First-principles data

[rVV10] cuprous telluride in Cmcm, (010)-plane biaxial strain: +1%: volume = 20.5 Å³/atom
[EAM (force field)] D019 trititanium aluminide, (112̄0)-plane biaxial strain: +1%: volume = 17.4 Å³/atom; vs expt.: unstrained Ti3Al (P63/mmc): volume = 16.72 Å³/atom (300 K, diffraction)